With GFN1-xTB (tight binding), we obtain for SnSi5C6 (space group P3m1) an electron effective mass m* of 0.83 m_0.
With r2SCAN+D3(BJ), we obtain for Cs6OTe2 (space group P-3m1) (remark: without LO-TO splitting) a highest optical phonon frequency at Γ of 224 cm-1.
With SevenNet-0 (machine-learned potential), we obtain for MgLu2SiO6 (space group I4/m) (remark: without LO-TO splitting) a highest optical phonon frequency at Γ of 826 cm-1.
Calculations on ilmenite-type calcium metaplumbate with TM (remark: doubtful) yield a hole effective mass (harmonic mean over directions) of 2.485 m_0.
With HSE06+D3, we obtain for carbon dioxide (space group R-3m) (at 1.5 gigapascals) (remark: without LO-TO splitting) a highest optical phonon frequency at Γ of 2408 cm-1. In the lab, CO2 (alpha-CO2 (cubic), Pa-3) shows a highest zone-centre phonon of 2344 cm⁻¹ (film, 65 K, infrared transmission spectroscopy).
Calculations on indium(I) sulfide (space group P-3m1) with LDA (remark: doubtful) yield a near-Fermi-level density of states (DOS, window half-width ≈ 0.4 eV) of 0.323 states/eV per atom.
Calculations on ScNbCr4 (space group F-43m) with MACE-MPA-0 (machine-learned potential) yield a polycrystalline shear modulus in the Voigt-Reuss-Hill approximation of 50.27 GPa, a VRH-averaged elastic modulus E of 137.5 GPa, a c11 of 220.7 GPa, a c12 of 148.6 GPa, a c44 of 62.81 GPa and a νH of 0.367.
With GW (G₀W₀@HSE06), we obtain for zinc tin phosphide (space group P-4m2) (at 8 gigapascals) a calculated Eg of 1.68 eV. In experiments on ZnSnP2 (chalcopyrite, I-42d) at ambient pressure, the band gap is 1.6 eV.
Calculations on Au4AgIn (space group C2/m) with MACE-MPA-0 (machine-learned potential) yield a compression modulus of 106 GPa.
Calculations on double perovskite Ba2ZnMoO6 with PBEsol yield a ρ of 6.736 g/cm3, a ⟨dNN⟩ of 2.127 Å, a lattice parameter a of 8.065 Å and an average nearest-neighbor distance at the 6-coordinate Mo site of 1.922 Å. Experiment gives it a = 8.103 Å.
With PBEsol, we obtain for MgAg2SiS4 (space group I-42m) (lattice fixed to that of MgAg2GeS4) (remark: without LO-TO splitting) a highest optical phonon frequency at Γ of 480 cm-1.
Calculations on MgHfPt2 (space group Fm-3m) with LDA yield a cell volume per atom of 16.3 Å³ per atom.
With PBEsol, we obtain for Al2AsSb (space group P-4m2) (+2.4% biaxial strain in the (001) plane, other dimensions held) a strain energy Es of 12.10 meV/atom and a ⟨σ∥⟩ (tension positive) of 2.998 GPa.
Calculations on HgCdSSe (space group R3m) with LDA yield a compression modulus of 60 GPa.
Calculations on CaAg5Ga (space group I-4m2) with r2SCAN yield an e-ph resistivity at 300 K (I ∥ ab) of 21.03 μΩ·cm, a phonon-limited resistivity along the c axis at 300 K of 22.88 μΩ·cm, an EPC constant λ of 0.532 and a mean free path of electrons at 300 K of 7.211 nm.
Calculations on MgZn2S3 (space group P-4m2) with GW (G₀W₀@r2SCAN) yield a calculated lowest direct band-gap energy E_dir of 3.976 eV.
With SevenNet-l3i5 (machine-learned potential), we obtain for GaAl3Sb3As (space group Pmm2) (+1.5% biaxial strain in the (100) plane, other dimensions held) a lowest Γ-point phonon frequency excluding acoustic modes (imaginary reported as negative) of 58.10 cm-1.
Calculations on Ruddlesden-Popper Ba2ZrO4 with SOGGA yield a calculated lowest direct band-gap energy E_dir of 3.088 eV.
With PET-OMAD-S (machine-learned potential), we obtain for Mg2BeP2 (space group P3m1) a compression modulus of 60 GPa.
Calculations on Ca3Cd (space group Pm-3m) with r2SCAN+SOC yield a cell volume per atom of 34.1 Å³ per atom.
Calculations on NiBiIn4 (space group P4/mmm) with WC yield a cell volume per atom of 25.0 Å³ per atom.
With HSE06, we obtain for KCdSbCl6 (space group P312) (-3% (0001) biaxial strain, out-of-plane dimension fixed) a calculated lowest direct band-gap energy E_dir of 4.306 eV, a strain energy Es of 9.164 meV/atom and a ⟨σ∥⟩ (tension positive) of -1.637 GPa.
Calculations on NbW4Mo (space group C2/m) (at 4 gigapascals) with PBEsol (remark: without LO-TO splitting) yield a highest optical phonon frequency at Γ of 278 cm-1.
Calculations on Ba2SrNa (space group F-43m) with WC (remark: doubtful) yield an average vF of 2.366 10⁵ m/s.